Calculated properties

TiNiTaCo6Al3 (space group Pmm2) was studied in MACE-MPA-0 (machine-learned potential), where its maximum zone-centre vibrational frequency of the computational cell equals 352.2 1/cm.
Experiment gives GeSe (Pnma) an electron affinity of 4.27 eV (ionisation energy less the band gap). A nanosheet of orthorhombic GeSe (1-layer slab) was studied in DFT (LDA), where its E_vac − E_CBM equals 3.70 eV.
Within DFT-PBE, MnP-type WP(001) (12.5-Å-thick slab) is found to have a workfunction of 4.94 eV.
Within r²SCAN+D3(BJ), a nanosheet of MgCl2 is found to have an IP of 8.64 eV.
rock-salt SnSe(110) (space group Fm-3m, cubic) (10.6-Å-thick slab) was studied in PET-OMat-S (machine-learned potential), where its specific surface energy equals 0.36 J/m².
Si_B in a sheet of BN (doped with 6.25% silicon) was studied in DFT (LDA), where its total magnetic moment per cell equals 1 μ_B and its largest local spin magnetic moment μ_spin equals 0.757 μ_B.
Within DFT-PBE, neutral V_N in In2GaAlN4 (space group I-4, tetragonal) (32-atom supercell) is found to have a mean outward NN displacement Δr around the defect of 0.018 Å and a maximum atomic displacement in the host lattice of 0.240 Å.
Within PBE+D3(BJ), a nanosheet of HfPtS2Te2 (space group Pm, monoclinic) (thickness of 2 layers) is found to have an average nearest-neighbor distance of 2.528 Å, a vertical height h between the lowest and highest atoms of 9.402 Å and a mean interlayer spacing ⟨d⟩ of 6.046 Å.
Within rVV10, Ta_Mo (site 3 of 4) in ordered MoSe0.75Te1.25 (space group Pm, monoclinic) (1 out of 8) is found to have a lattice parameter along the a axis of 6.305 Å, a length of lattice vector b of 3.470 Å, a lattice constant c of 13.64 Å, an average of the 8 shortest interatomic distances from the doping site of 2.837 Å and an atomic volume change ΔΩ/Ω0 of 0.333 %.
LiC6(10-10) (space group P6/mmm, hexagonal) (7.5-Å-thick slab) was studied in DFT-PBEsol, where its specific surface energy equals 4.06 J/m².
Within SevenNet-0 (machine-learned potential), the (10-10) surface of CrMn3Te4 (space group P-3m1) (7.1 Å film) (remark: not the ground state) is found to have a specific surface energy of 0.33 J/m².
CaAgCoAs2 (space group I-4m2, tetragonal) was studied in PW91 (remark: not the ground state; doubtful: it includes the strain energy of another functional's geometry), where its formation energy from the elements equals -0.32 eV/atom.
Within DFT-PBEsol, the (010) surface of GeSiO4 (space group P21/c) (8.7 Å film) is found to have an average nearest-neighbor distance of 1.774 Å, a slab thickness d between the centres of the outermost atoms of 8.405 Å and a shortest interatomic contact of 1.712 Å.
Experiment gives LuAlO3 (perovskite, Pnma) a density of 8.3 g/cm³ (single crystal, Ce-activated). LuAlO3 (space group R3c, rhombohedral) was studied in DFT-PBE, where its lattice parameter along the a axis equals 5.235 Å, its lattice constant c equals 13.04 Å, its density ρ equals 8.049 g cm⁻³, its average nearest-neighbor distance equals 1.949 Å and its average distance from Lu to its 6 nearest neighbors equals 2.262 Å.
Within DFT (LDA), a (11-20) slab of CdS (roughly 8 Å in thickness, outermost S sites occupied by Se) is found to have an IP of 6.17 eV.
Neutral V_Co (site 2 of 3) in Co7Al9 (space group Pm-3m, cubic) (32-atom supercell) was studied in DFT-PBEsol, where its mean outward NN displacement Δr around the defect equals -0.049 Å and its maximum atomic displacement in the host lattice equals 0.079 Å.
Within MACE-MPA-0+D3(BJ) (machine-learned potential), AgP2(001) (space group P21/c, monoclinic) (3.6-Å-thick slab) is found to have a specific surface energy of 1.01 J/m².
Neutral Zn_i in Mg2ZnS3 (space group Immm, orthorhombic) (30-atom supercell, referenced to the pure elements) was studied in r²SCAN+D3(BJ) (remark: doubtful: it includes the strain energy of another functional's geometry), where its formation energy E_f equals 2.29 eV.
Within rev-vdW-DF2, Mg substituting for Mn in MnPS3 (space group C2/m) (1 in 6) is found to have a lattice parameter along the a axis of 6.008 Å, a length of lattice vector b of 10.42 Å, a lattice constant c of 6.707 Å, an average of the 6 shortest interatomic distances from the doping site of 2.606 Å and an atomic volume change ΔΩ/Ω0 of 0.721 %.
The (001) surface of PtS2 (space group Pa-3) (8.7 Å film) was studied in DFT-PBEsol (remark: doubtful: the cells may differ in a second way, such as a distortion that only some of them made, so their differences needn't come from the stated change), where its specific surface energy equals -0.03 J/m².
The (11-20) surface of Al4P2AsSb (space group R3m) (4.0 Å film) was studied in HSEsol, where its E_vac − E_CBM equals 3.58 eV.
zircon-type HfSiO4(110) (4.7-Å-thick slab) was studied in HSE06@PBE, where its IP equals 9.13 eV.
Experimentally, CdO (Fm-3m) has an optical gap of 2.3 eV (undoped). Within hybrid DFT (HSE06), zinc-blende CdO(110) (14.6-Å-thick slab) is found to have a calculated energy gap of 1.35 eV.
In2Te5 (space group Cmc21, orthorhombic) was studied in PBE+D3(BJ) (remark: doubtful), where its reciprocal of the direction-averaged inverse hole effective mass equals 0.296 m_0.